First-principles data

We ran r²SCAN on Ba2CdGeO5 (Pmm2) and found that its average volume per atom is 16.9 Å³ per atom.
We ran GW (G0W0@PBE) on ScNbO4 (P-4m2) (on the lattice of AlNbO4) and found that its theoretical VBM–CBM gap is 3.05 eV. In experiments on ScNbO4 (P2/c), the optical gap is 4.8 eV (from a fit with excitons, not a Tauc plot, at room temperature, by diffuse reflectance, on a powder).
When tetragonal Ba₂TiSnO₆ (P4/mmm) (+2.4% [001] uniaxial strain) is calculated with SevenNet-0 (machine-learned potential), the average volume per atom is 14.1 Å³ per atom.
When monoclinic ordered Sn₀.₅Ge₀.₅O₂ (P2₁/c) (biaxially strained by +1% in the (001) plane, cell otherwise fixed) is calculated with GGA-PBE, the average nearest-neighbour interatomic distance is 1.944 Å, the shortest Ge–X distance (X in the first shell) is 1.900 Å and the maximum distance from Ge to its first-shell neighbors is 2.012 Å.
We ran GGA-PBE on Zr2TiCr12Fe (P-6m2) and found that its largest atomic spin magnetic moment is 0.180 μB.
When orthorhombic ordered Cd₀.₂₅Zn₀.₇₅ (Pmm2) (+0.8% [010] uniaxial strain) is calculated with GGA-PBE, the maximum distance from Zn to its first-shell neighbors is 3.313 Å and the mean transverse normal strain is -0.314 %.
When tetragonal BaLaInO₄ (I4mm) is calculated with GGA-PBE, the formation energy is -2.44 eV atom⁻¹.
When GaSb-I (-0.8% [001] uniaxial strain) is calculated with GGA-PBE, the frequency of the lowest Γ-point optical mode (negative values denote imaginary frequencies) is 215.2 cm-1.
We ran GFN1-xTB (tight binding) on beta-Si₃N₄ ((10-10)-plane biaxial strain: +1%) and found that its me* is 1.30 m_0. As measured, Si3N4 (amorphous) has an electron mass of 0.5 m_e (film, approximate value).
When NbCl2Br2 (Cm) is calculated with r²SCAN, the theoretical direct gap Eg,dir is 1.151 eV.
We ran GFN1-xTB (tight binding) on orthorhombic Ag₇Cd (Cmmm) ((010)-plane biaxial strain: -1%) and found that its average volume per atom is 18.7 Å³ per atom.
We ran GGA-PBEsol on PdNi (R-3m) (-2% biaxial strain in the (0001) plane) and found that its average volume per atom is 12.4 Å³ per atom.
When tetragonal LaAlSi (I4₁md) ((001)-plane biaxial strain: -1%) is calculated with GGA-PBE, the frequency of the lowest Γ-point optical mode (negative values denote imaginary frequencies) is 107.1 cm-1.
When anti-Ruddlesden-Popper Sr₄Sb₂O (I4/mmm) is calculated with MACE-MPA-0 (machine-learned potential), the Voigt–Reuss–Hill shear modulus is 26.60 GPa, the modulus of elasticity (Hill average) is 65.65 GPa, the elastic stiffness coefficient c11 is 81.10 GPa, the elastic stiffness coefficient c12 is 19.91 GPa, the elastic stiffness coefficient c13 is 22.48 GPa and the elastic stiffness coefficient c33 is 78.50 GPa.
When trigonal Ge₂Ga₂Se₅ (P-3m1) is calculated with rev-vdW-DF2, the average DOS within approximately ±0.2 eV of the Fermi level is 0.186 states/eV per atom.
When orthorhombic ordered In₀.₇₅Ga₀.₂₅P (Pmm2) is calculated with GGA-PBEsol, the me* is 0.06 m_0.
When tetragonal GaAl₂P₃ (I-4m2) is calculated with LDA (remark: doubtful: it includes the strain energy of another functional's geometry), the relative energy E_rel (reference: C222 ordering) is -0.789 meV/atom.
We ran SevenNet-l3i5 (machine-learned potential) on Zn3Ga2O6 (R3m) and found that its frequency of the lowest Γ-point optical mode (negative values denote imaginary frequencies) is 54.34 cm-1.
We ran GGA-PBE on rhombohedral CdMnO₂ (R-3m) ((0001)-plane biaxial strain: +0.75%) (remark: not the ground state) and found that its net magnetic moment μ is 1.24 μ_B/atom.
When costibite CoSbS (Pmn21) (-2% biaxial strain in the (100) plane) is calculated with PET-OMat-S (machine-learned potential), the average volume per atom is 16.8 Å³ per atom. In experiments on unstrained CoSbS (Pmn21), the volume is 17.15 Å³/atom (diffraction).
We ran HSEsol on trigonal LaY₂AlO₆ (P3m1) (keeping the LaY₂ScO₆ lattice) and found that its theoretical direct gap Eg,dir is 4.432 eV.
When orthorhombic Fe₂CoPd₃Ni₂ (Pmmm) ((100)-plane biaxial strain: -1.5%) is calculated with LDA, the net magnetic moment μ is 1.22 μ_B/atom.
We ran r²SCAN on monoclinic Au₂Ag₃In₅Bi₂ (Cm) (keeping the Au₂Ag₃In₅Sn₂ lattice) and found that its average DOS within approximately ±0.4 eV of the Fermi level is 0.360 states/eV per atom.
We ran PBE+D4 on Ga3AlAs2P2 (Cm) and found that its average volume per atom is 21.5 Å³ per atom.
We ran MACE-MPA-0 (machine-learned potential) on TaNbN (Cm) and found that its formation energy is -0.89 eV atom⁻¹.
When Cd4Hg2SSe5 (P3m1) (+1% uniaxial strain along [0001]) is calculated with mBJ, the theoretical direct gap Eg,dir is 0.960 eV.
We ran GGA-PBEsol on tetragonal Al₂CoCu (P4/mmm) (+2.4% strain along [110], no Poisson relaxation) and found that its average DOS within approximately ±0.2 eV of the Fermi level is 0.517 states/eV per atom, its avg. Fermi velocity vF is 4.269 10⁵ m/s, its ΔE vs. the undeformed cell is 6.097 meV/atom and its axial stress under uniaxial loading (tensile positive) is 6.566 GPa.
When tetragonal Cu₂ZnHfSe₄ (I-4) (-1% [001] uniaxial strain) is calculated with GGA-PBEsol, the average volume per atom is 22.4 Å³ per atom.
We ran GGA-PBEsol on YInN2 (Cm) (+1.2% biaxial strain in the (010) plane) and found that its average volume per atom is 13.7 Å³ per atom.
When RbK3V2O6 (P63/mcm) is calculated with PBE+U, the largest atomic spin magnetic moment is 1.090 μB.
When rhombohedral GaSbAs₂ (R3m) is calculated with GGA-PBE, the average volume per atom is 28.3 Å³ per atom.
When rhombohedral LaNi₃ (R-3m) ((0001)-plane biaxial strain: -1%) is calculated with GGA-PBE, the theoretical VBM–CBM gap is 0.00 eV.